DFT results

Task: estimate the DFT-PBEsol result for MnPtS₂ (R3̄m) (spins alternating (11-20) planes).
Answer: average volume per atom 15.0 Å³/atom

Q: What does r²SCAN-L give for Li₄OBr₂ (I4/mmm) (-1% biaxial strain in the (110) plane)?
A: The average volume per atom is 14.7 Å³/atom.

Task: estimate the hybrid DFT (HSE06) result for Ca₆HfS₈ (Fm3̄m) (-3% uniaxial strain along [111]).
Answer: average volume per atom 23.8 Å³/atom

Task: estimate the r²SCAN+rVV10 result for Ni₂Cu₂Al₃ (I4mm) (-1.2% biaxial strain in the (001) plane).
Answer: average volume per atom 11.9 Å³/atom

Q: What does MACE-MPA-0 (machine-learned potential) give for Y₄TiSb₅ (I4/m)?
A: The average volume per atom is 28.2 Å³/atom.

Q: What does DFT (r2SCAN) give for TiCo₆Ge₅ (Cmmm)?
A: The average volume per atom is 12.2 Å³/atom.

Task: estimate the PBEsol+D3(BJ)-ATM result for Sc₃Pd₂Al₃Ga (P6̄).
Answer: average volume per atom 16.9 Å³/atom

Task: estimate the PET-OMat-S (machine-learned potential) result for Co2Sn3Pb (Pn-3m).
Answer: average volume per atom 20.6 Å³/atom

Q: What does r²SCAN+D3(BJ) give for C₁₃H₁₀N₄Se₅ (C2)?
A: The average volume per atom is 12.5 Å³/atom.

In experiments on FeSe (P4/nmm), the volume is 19.68 Å³/atom (293 K, diffraction).
Task: estimate the DFT-PBEsol result for ferrous selenide (R3̄m).
Answer: average volume per atom 15.5 Å³/atom

Q: What does r²SCAN+rVV10+SOC give for Mo₆SnGe (P4/mmm)?
A: The average volume per atom is 15.8 Å³/atom.

Task: estimate the DFT (r2SCAN) result for Ni₅In₂Bi (I4/mmm).
Answer: average volume per atom 14.6 Å³/atom

Q: What does GFN1-xTB (tight binding) give for In₄GaN₅ (I4̄) (-1.2% biaxial strain in the (001) plane)?
A: The average volume per atom is 16.1 Å³/atom.

Task: estimate the DFT (r2SCAN) result for MgS₂ (R3̄m).
Answer: average volume per atom 20.4 Å³/atom

Q: What does DFT-PBEsol give for CdSnBr₆ (P3̄)?
A: The average volume per atom is 31.6 Å³/atom.

Q: What does PET-MAD-S 1.6+D3(BJ) (machine-learned potential) give for Ga₇AlSe₅S₃ (P3m1) (+2.25% biaxial strain in the (0001) plane)?
A: The average volume per atom is 24.1 Å³/atom.

Q: What does DFT (r2SCAN) give for Ni₃PdPt₄Ga₄ (Cm)?
A: The average volume per atom is 13.8 Å³/atom.

Q: What does SevenNet-l3i5 (machine-learned potential) give for Sr4Cr2C (I41/amd) (remark: not the ground state)?
A: The average volume per atom is 33.0 Å³/atom.

Q: What does BEEF-vdW give for BaCaAg₂As₂ (P3̄m1) (-1.5% uniaxial strain along [11-20])?
A: The average volume per atom is 25.8 Å³/atom.

In the lab, AuSn (P63/mmc) shows a volume of 22.35 Å³/atom (diffraction).
Q: What does LAK give for NiAs-type AuSn?
A: The average volume per atom is 25.2 Å³/atom.

Task: estimate the PET-MAD-S 1.6 (machine-learned potential) result for Al₃GaP₄S₁₂Se₄ (P1) (+0.5% biaxial strain in the (001) plane).
Answer: average volume per atom 24.1 Å³/atom

Experiment gives unstrained As4S3 (Pnma) a volume of 26.28 Å³/atom (diffraction).
Q: What does rev-vdW-DF2 give for dimorphite (tetraarsenic trisulfide) (-0.5% biaxial strain in the (001) plane)?
A: The average volume per atom is 25.6 Å³/atom.

Task: estimate the hybrid DFT (HSE06) result for Pt₂NiAgAl₆ (P3m1).
Answer: average volume per atom 15.7 Å³/atom

Task: estimate the DFT (r2SCAN) result for Ti₆Co₅Ir (Immm).
Answer: average volume per atom 13.7 Å³/atom

Task: estimate the MS2 result for BaSrRhH5 (Imm2) (-2.4% uniaxial strain along [100]).
Answer: average volume per atom 14.7 Å³/atom

Q: What does DFT (r2SCAN) give for Au₇Ag₂In₂ (C2/m) (+1% uniaxial strain along [001])?
A: The average volume per atom is 19.3 Å³/atom.

Task: estimate the hybrid DFT (HSE06) result for Y₂Ag₂Cd₃ (C2/m).
Answer: average volume per atom 23.0 Å³/atom

Q: What does MACE-MPA-0 (machine-learned potential) give for MoPtPdSi₃ (P4mm) (at 20 GPa)?
A: The average volume per atom is 13.1 Å³/atom.

Q: What does DFT (LDA) give for SrGeS2 (P4/mmm)?
A: The average volume per atom is 22.6 Å³/atom.

Task: estimate the SevenNet-l3i5 (machine-learned potential) result for Mn2CoInN (P4/mmm).
Answer: average volume per atom 11.9 Å³/atom

Q: What does DFT (r2SCAN) give for ScGe3O6H3 (R3m)?
A: The average volume per atom is 14.1 Å³/atom.

Task: estimate the DFT (r2SCAN) result for Mg₃S₂Se (P6₃mc).
Answer: average volume per atom 23.7 Å³/atom